Calculated properties

MnPt2Al4 in R-3m
functional: DFT-r2SCAN
cell volume per atom: 15.4 Å³/atom

BaSb2Se4 in P2_1/c
functional: DFT-r2SCAN
magnetic moment per atom: 0.00 μ_B/atom

Ag2Nb3TeS6 in Amm2
functional: DFT-r2SCAN
cell volume per atom: 19.8 Å³/atom

La8Ge5Se in I-4, (130) slab
functional: DFT-r2SCAN
specific surface energy: 0.93 J m⁻²

Li6MgH8 in Fm-3m
functional: DFT-r2SCAN
magnetic moment per atom: 0.00 μ_B/atom

CaMo2O4 in Fd-3m
functional: spin-polarised G0W0@HSE06 (with PBEsol+U's spin-orbit coupling added)
energy separation between spin-up and spin-down conduction band minima from one-shot GW on HSE06 with spin-orbit interaction: 0.00 eV
G0W0(HSE06) quasiparticle gap including SOC: 3.39 eV
energy of the lowest unoccupied d state above the CBM (G0W0 on HSE06, with SOC): 0.19 eV

β′-NbRu
functional: r2SCAN+rVV10
cell volume per atom: 15.7 Å³/atom
experiment: volume = 15.88 Å³/atom (diffraction)

LaPt2GaSi in P4/nmm, (100) slab
functional: DFT-r2SCAN
vacuum work function: 3.94 eV

filled skutterudite CeFe4Sb12
functional: r2SCAN+DMFT at 600 K with a fixed double counting and no 4f levels on trivalent Ce
magnetic-ion PDOS normalized to the total DOS at the poorer DMFT gap edge (0 when the gap is absent or determined by a wide band): 0.00 %

K2Te2 in P6_3/mmc
functional: DFT-HSE06
cell volume per atom: 42.7 Å³/atom
experiment: volume = 42.70 Å³/atom (diffraction)

PrPd2Si in Pnma, (211) surface
functional: DFT-r2SCAN
vacuum work function: 3.66 eV

IrGa2 in Cmcm
functional: DFT-r2SCAN
cell volume per atom: 15.3 Å³/atom
experiment: volume = 15.32 Å³/atom (diffraction)

Ca7CuPt2O12 in C2
functional: r2SCAN+rVV10
compression modulus: 122 GPa

Ni3Ir2 in R-3m, (01-12) slab
functional: DFT-r2SCAN
specific surface energy: 2.43 J m⁻²

PtCrO4 in I4_1md
functional: DFT-r2SCAN
compression modulus: 253 GPa

ZnMn3O7 in R-3
functional: DFT-r2SCAN
remark: the magnetic order is undecided
magnetic moment per atom: 0.82 μ_B/atom

Cu2GaS3 in Cc
functional: r2SCAN+rVV10
ΔE_f: -0.58 eV/atom

TiWB2 in Amm2
functional: DFT-r2SCAN
ρ: 10.28 g/cm^3
energy above the convex hull of competing phases: 12 meV atom⁻¹
cohesive energy: 7.07 eV/atom
electronic density of states at the Fermi level N(E_F): 0.18 per eV per atom

LaNiCd in P-62m, double counting: fixed, bands: r2scan, kelvin: 600
functional: r2SCAN+DMFT at 600 K with a fixed double counting, paramagnetic
E_g (DMFT, paramagnetic): 0.0 eV
m*/m_band (DMFT): 1.09
Sommerfeld parameter γ per f.u. in dynamical mean-field theory (DMFT): 5.6 mJ/(mol K²)
largest screened local moment along one axis from paramagnetic DMFT: 0.05 Bohr magnetons
largest equal-time local moment ⟨m_z²⟩^(1/2) from dynamical mean-field theory (DMFT): 0.95 Bohr magnetons

CrWO4 in Cmmm
functional: DFT-r2SCAN
ρ: 7.92 g/cm^3
energy above the convex hull of competing phases: 42 meV atom⁻¹
cohesive energy: 6.11 eV/atom

Fe3NiSi in R3m
functional: DFT-r2SCAN
modulus of rigidity (G): 98 GPa
modulus of elasticity in tension: 255 GPa

Te3Se in C2/m
functional: r2SCAN+rVV10
compression modulus: 51 GPa

YSc(BO3)2 in R-3, (10-14) surface
functional: DFT-r2SCAN
specific surface energy: 0.93 J m⁻²

Hf6InN in R-3
functional: the RPA on the bulk modulus (on r2SCAN's orbitals)
random phase approximation (RPA) bulk modulus B: 133.5 GPa

BaCaFe4O7 in Cc, double counting: fixed, bands: pbesol, kelvin: 600
functional: PBEsol+DMFT at 600 K with a fixed double counting
magnetic-ion PDOS normalized to the total DOS at the poorer DMFT gap edge (0 when the gap is absent or determined by a wide band): 0.00 %

RbKSiO3 in Ama2
functional: DFT-r2SCAN
calculated VBM–CBM gap: 4.37 eV

CrMoSe4 in P-6m2
functional: r2SCAN+rVV10
maximum atomic magnetic moment μ_max: 2.18 Bohr magnetons
magnetic polarization J: 0.00 T
modulus of the electron spin polarization P(E_F): 0.00 %
energy of the lowest non-ferromagnetic order relative to the ferromagnetic state: -139 meV per magnetic atom

CdSb2O6 in P-31m
functional: GW (G0W0@r2SCAN)
calculated VBM–CBM gap: 4.05 eV
experiment: band gap = 3.48 eV (powder, diffuse reflectance)

Zr2CoCuSn2 in P3m1
functional: DFT-r2SCAN
compression modulus: 115 GPa

CsMgFeF6 in Imma
functional: r2SCAN+U
calculated smallest valence-to-conduction band separation at the same k-point: 3.80 eV

SrCaSn2O6 in P4/mmm
functional: DFT-r2SCAN
cell volume per atom: 13.2 Å³/atom

ordered Ga0.75Al0.25N in Pm
functional: DFT-r2SCAN
ρ: 5.45 g/cm^3
energy above the convex hull of competing phases: 4 meV atom⁻¹
cohesive energy: 4.80 eV/atom